Computed values

Calculations on AlB3N4 (P-6m2) with PBE+D3(BJ) yield a V/N of 10.2 Å^3/atom.
Calculations on ordered InGa0.5Al0.5S3 (P-6m2) (at 4 GPa) with PBEsol yield a V/N of 19.8 Å^3/atom.
With LDA, we obtain for Ni3Cu3Al2 (R3m) (at 3 GPa) a V/N of 10.9 Å^3/atom.
With PBEsol, we obtain for Ba2Ag2CSe (P-6m2) a V/N of 24.4 Å^3/atom.
Calculations on gamma′-TaCo3 (at 3 GPa) with PBEsol yield a V/N of 11.4 Å^3/atom. Measurements on TaCo3 (Pm-3m) at ambient pressure find a volume of 12.36 Å³/atom (diffraction).
With GFN1-xTB (tight binding), we obtain for ordered Sn0.375Si0.125Ge0.5 (P3m1) (+1% (0001) biaxial strain) a V/N of 27.3 Å^3/atom.
Calculations on Nb12Pt2AgAl (P2/m) with PBE yield a V/N of 17.5 Å^3/atom.
Calculations on Hf3SiO8 (Immm) (under uniaxial strain of +1.6% in the [010] direction) with PBEsol yield a V/N of 11.3 Å^3/atom.
With PET-OMAD-S (machine-learned potential), we obtain for InNaO (P4/mmm) a V/N of 16.7 Å^3/atom.
With LDA, we obtain for vacancy-ordered double perovskite cesium chlorostannate (Fm-3m) a V/N of 28.0 Å^3/atom. Measurements on Cs2SnCl6 (Fm-3m) find a volume of 30.77 Å³/atom (diffraction).
Calculations on magnesium germanium nitride (MgGeN2) (R3m) with PBE yield a V/N of 12.3 Å^3/atom.
With r2SCAN, we obtain for TiSiC2 (P3m1) a V/N of 11.7 Å^3/atom.
Calculations on CoS2 (Pa-3) (at 4.5 GPa) with PBEsol yield a V/N of 12.6 Å^3/atom. Measurements on CoS2 (Pa-3) at ambient pressure find a volume of 14.16 Å³/atom (295 K, diffraction).
With LDA, we obtain for Ga4NPAs2 (Pmm2) a V/N of 20.8 Å^3/atom.
With PET-OMat-S (machine-learned potential), we obtain for MgCrO2 (R-3m) (remark: not the ground state) a V/N of 10.3 Å^3/atom.
Calculations on B1 lead monotelluride with MACE-MPA-0 (machine-learned potential) yield a V/N of 35.4 Å^3/atom. In experiments on it, the volume is 33.60 Å³/atom (diffraction).
Calculations on ordered In0.25Ga0.25Al0.5As0.5Sb0.5 (Pm) (+1.2% (001) biaxial strain) with r2SCAN yield a V/N of 27.9 Å^3/atom.
Calculations on aluminium nitride (AlN) with optB88-vdW yield a V/N of 10.7 Å^3/atom. As measured, it has a volume of 10.43 Å³/atom (diffraction).
With MACE-MPA-0 (machine-learned potential), we obtain for GeSiO4 (C2221) a V/N of 16.4 Å^3/atom.
With PBEsol, we obtain for Sr2RuSnO6 (I4/m) a V/N of 12.7 Å^3/atom.
With MACE-MPA-0 (machine-learned potential), we obtain for Mo3FeN4 (P2/m) (under uniaxial strain of -3% in the [010] direction) a V/N of 9.4 Å^3/atom.
Calculations on Sr2AlNbO6 (P4/mmm) with PBEsol yield a V/N of 11.9 Å^3/atom.
Calculations on GaAlO3 (R-3) with RPBE yield a V/N of 9.6 Å^3/atom.
With PET-OMat-S (machine-learned potential), we obtain for CaZrSi2 (Amm2) a V/N of 20.2 Å^3/atom.